* Pd7Te3 (C2/m): DFT (r2SCAN) bulk modulus B0 108 GPa
* Zr3Co (Cmcm): DFT (r2SCAN) bulk modulus B0 99 GPa
* CuPtS2 (Pmna): DFT (r2SCAN) bulk modulus B0 106 GPa
* Tb4AgGa12 (Im-3m): DFT (r2SCAN) bulk modulus B0 82 GPa
* In2AsP (P-4m2): DFT (r2SCAN) bulk modulus B0 63 GPa
* LaIn2Bi (P4/mmm): r2SCAN+rVV10 bulk modulus B0 55 GPa
* CaBe2N2 (P-3m1): DFT (r2SCAN) bulk modulus B0 166 GPa
* ZnMn2F6 (P42/mnm): r2SCAN+U bulk modulus B0 102 GPa
* Ba8Mn8O23 (Amm2): r2SCAN+U bulk modulus B0 99 GPa
* Pr2Al3Si (Pmm2): DFT (r2SCAN) bulk modulus B0 75 GPa
* B33 ZrNi (Cmcm): DFT (r2SCAN) bulk modulus B0 147 GPa
* Rb2Ag2ZrS4 (C222): r2SCAN+rVV10 bulk modulus B0 29 GPa
* Y15Ag16SbSe32 (P1): DFT (PBEsol) bulk modulus B0 58 GPa
* TaV3C (C2/m): DFT (r2SCAN) bulk modulus B0 221 GPa
* Pt4AlGe3 (Pm): DFT (r2SCAN) bulk modulus B0 165 GPa
* CaPtSi3 (I4mm): DFT (r2SCAN) bulk modulus B0 112 GPa
* CaLaNi2 (Amm2): DFT (r2SCAN) bulk modulus B0 45 GPa
* NiGe(BO3)2 (R-3): DFT (r2SCAN) bulk modulus B0 195 GPa
* Sr2CoN2 (I4/mmm): DFT (r2SCAN) bulk modulus B0 76 GPa
* TlBiS2 (R-3m): r2SCAN+rVV10 bulk modulus B0 49 GPa; vs measured: bulk modulus 37.65 GPa (powder, equation of state under pressure)
* Sc4CuAg2 (I4/mmm): DFT (r2SCAN) bulk modulus B0 82 GPa
* TiGe2O6 (C2/c): DFT (r2SCAN) bulk modulus B0 95 GPa
* spinel CdAl2O4 (Fd-3m): r2SCAN+rVV10 bulk modulus B0 199 GPa
* Nb5S8 (P63/mmc): DFT (r2SCAN) bulk modulus B0 90 GPa
* CoAl6Sn2 (P-62m): DFT (PBEsol) bulk modulus B0 78 GPa
* Cs2RuO4 (Pnma): DFT (r2SCAN) bulk modulus B0 23 GPa
* chalcopyrite ZnSiP2: r2SCAN+rVV10 bulk modulus B0 96 GPa; vs measured: bulk modulus 97.5 GPa (powder)
* La2(CN2)3 (C2/c): r2SCAN+rVV10 bulk modulus B0 86 GPa
* Mn2Sn (C2/m): DFT (r2SCAN) bulk modulus B0 70 GPa
* CsBa2Ta3O10 (P4/mmm): DFT (r2SCAN) bulk modulus B0 98 GPa
* Hf2CuAl3 (R-3m): DFT (r2SCAN) bulk modulus B0 134 GPa
* In31WTe16S32 (Cm): r2SCAN+rVV10 bulk modulus B0 20 GPa